First-principles data

N [R-3c]; LDA (remark: doubtful: the pseudopotential, basis or grid may have caused an error); calculated VBM–CBM gap 7.06 eV; vs measured: N2 (Pa-3): optical gap = 8.5 eV (film, 6 K, VUV absorption)